{"formula": "InGaAl₃N₅", "sg": "R3m", "case": "+3% biaxial strain in the (0001) plane", "xc": "HSE", "theoretical smallest valence-to-conduction band gap at the same k-point [eV]": 2.491}
{"formula": "AlB3N4", "sg": "P-43m", "case": "-1.5% uniaxial strain along [110]", "xc": "HSE", "theoretical smallest valence-to-conduction band gap at the same k-point [eV]": 4.820}
{"formula": "RbBrF₂", "sg": "R3̄m", "case": "-0.75% biaxial strain in the (0001) plane", "xc": "GGA-PBEsol", "theoretical smallest valence-to-conduction band gap at the same k-point [eV]": 2.924}
{"formula": "AlSc₄InN₆", "sg": "P3m1", "xc": "LDA", "theoretical smallest valence-to-conduction band gap at the same k-point [eV]": 1.067}
{"formula": "K₃Ag₃Sb₂", "sg": "R3̄m", "xc": "HSE", "theoretical smallest valence-to-conduction band gap at the same k-point [eV]": 1.758}
{"formula": "MgCdSTe", "sg": "R3m", "case": "+2% biaxial strain in the (0001) plane, other dimensions held", "xc": "DD-r2SCANH", "theoretical smallest valence-to-conduction band gap at the same k-point [eV]": 2.091}
{"formula": "SnBi₂S₂Te₂", "sg": "R3m", "xc": "r2SCAN+rVV10", "remark": "doubtful: the gap is so narrow that the bands may be crossed or inverted", "theoretical smallest valence-to-conduction band gap at the same k-point [eV]": 0.181}
{"formula": "AlSiSe", "sg": "R3̄m", "case": "on the lattice of AlSiS", "xc": "r2SCAN+rVV10", "theoretical smallest valence-to-conduction band gap at the same k-point [eV]": 2.500}
{"formula": "K₅AuCl₄", "sg": "C2/m", "xc": "DD-PBE0", "theoretical smallest valence-to-conduction band gap at the same k-point [eV]": 5.501}
{"formula": "AgInGa₄S₄Se₄", "sg": "P4̄2m", "xc": "SCAN0", "theoretical smallest valence-to-conduction band gap at the same k-point [eV]": 2.500}
{"formula": "Sr2Ca4TeSe5", "sg": "C2", "xc": "HSE", "theoretical smallest valence-to-conduction band gap at the same k-point [eV]": 3.393}
{"formula": "RbSnAlF₆", "sg": "P1", "xc": "DD-r2SCANH", "theoretical smallest valence-to-conduction band gap at the same k-point [eV]": 8.531}
{"formula": "glaserite-type K₃YV₂O₈", "case": "on the lattice of K3ScV2O8", "xc": "HSE", "theoretical smallest valence-to-conduction band gap at the same k-point [eV]": 5.226}
{"formula": "ZrSe2", "sg": "Pbca", "xc": "GW (G0W0@r2SCAN)", "theoretical smallest valence-to-conduction band gap at the same k-point [eV]": 1.306, "measured": "ZrSe2 (P-3m1): smallest direct gap = 1.61 eV"}
{"formula": "Ga₄AlP₅", "sg": "I4̄", "xc": "HISS", "theoretical smallest valence-to-conduction band gap at the same k-point [eV]": 3.210, "reciprocal of the direction-averaged inverse hole effective mass [m0]": 0.259, "G_VRH [GPa]": 61.21, "E_VRH [GPa]": 151.6, "elastic stiffness coefficient c11 [GPa]": 166.3, "elastic stiffness coefficient c12 [GPa]": 55.38}
{"formula": "CsPbTlCl₆", "sg": "P312", "xc": "HSE", "theoretical smallest valence-to-conduction band gap at the same k-point [eV]": 3.152}
{"formula": "Pb5HgTe6", "sg": "C2/m", "xc": "HSE", "remark": "doubtful: the gap is so narrow that the bands may be crossed or inverted", "theoretical smallest valence-to-conduction band gap at the same k-point [eV]": 1.021}
{"formula": "MgCd₂S₃", "sg": "Immm", "case": "+4.5% shear strain between [010] and [001]", "xc": "HSE", "theoretical smallest valence-to-conduction band gap at the same k-point [eV]": 1.703}
{"formula": "InGa₃P₂As₂", "sg": "R3m", "xc": "HSEsol", "theoretical smallest valence-to-conduction band gap at the same k-point [eV]": 0.905}
{"formula": "ScB3N4", "sg": "P-4m2", "case": "on the lattice of AlB3N4", "xc": "GGA-PBEsol", "theoretical smallest valence-to-conduction band gap at the same k-point [eV]": 1.200}
{"formula": "Sn₂Hg₂ZnS₅", "sg": "R3m", "xc": "HSE", "theoretical smallest valence-to-conduction band gap at the same k-point [eV]": 0.932, "reciprocal of the direction-averaged inverse hole effective mass [m0]": 0.332}
{"formula": "Sr₄CaTe₅", "sg": "I4/mmm", "xc": "HLE16", "theoretical smallest valence-to-conduction band gap at the same k-point [eV]": 2.808}
{"formula": "GaAl₂P₃", "sg": "I4̄m2", "case": "-1.2% uniaxial strain along [001]", "xc": "SOGGA11-X", "remark": "doubtful: the pseudopotential, basis or grid may have caused an error", "theoretical smallest valence-to-conduction band gap at the same k-point [eV]": 4.211}
{"formula": "half-Heusler ZrIrAs", "xc": "r²SCAN", "theoretical smallest valence-to-conduction band gap at the same k-point [eV]": 0.646}